Benchmark for Dy2CuGe4O12 (P-1)

Volume: experiment: 13.24 Å³/atom (diffraction) | calculated: r2SCAN+U 13.18 Å³/atom; r2SCAN meta-GGA 13.18 Å³/atom; r2SCAN+rVV10 12.98 Å³/atom